Calculated properties

MgCN2 (P63/mmc, hexagonal)
functional: DFT-HSE06
calculated minimum direct energy gap: 5.39 eV

LuAgTe2 (P-3m1, trigonal)
functional: DFT-HSE06
calculated minimum direct energy gap: 2.00 eV

KCuC2 (P42/mmc)
functional: DFT-HSE06
calculated minimum direct energy gap: 3.09 eV

SbB2O4F (Pmn21, orthorhombic)
functional: r2SCANh
calculated minimum direct energy gap: 6.01 eV
calculated electronic band gap Eg with SOC included: 5.26 eV
density: 3.57 g/cm3
formation energy ΔEcp relative to the most competing phases: 45 meV/atom

HfBeN2 (P3m1, trigonal)
functional: DFT-HSE06
calculated minimum direct energy gap: 3.88 eV

Li4SCl2 (I-42m, tetragonal)
functional: r2SCANh
calculated minimum direct energy gap: 3.96 eV
density: 1.26 g/cm3

InTeBr (P21/c)
functional: DFT-HSE06
calculated minimum direct energy gap: 2.52 eV
calculated electronic band gap Eg with SOC included: 2.36 eV

BaZn(O2)2 (I-42d)
functional: DFT-r2SCAN
calculated minimum direct energy gap: 3.58 eV

BaGe2Se2S3 (C2)
functional: r2SCANh
calculated minimum direct energy gap: 3.19 eV
density: 4.11 g/cm3

RbAuI3 (C2/m)
functional: DFT-HSE06
calculated minimum direct energy gap: 0.94 eV

LiBO2 (Pca21, orthorhombic)
functional: DFT-r2SCAN
calculated minimum direct energy gap: 9.11 eV
experiment: LiBO2 (P21/c): optical gap 7.56 eV (vacuum-UV transmission cutoff)

Ba2BiAcO6 (C2/m)
functional: DFT-HSE06
calculated minimum direct energy gap: 3.81 eV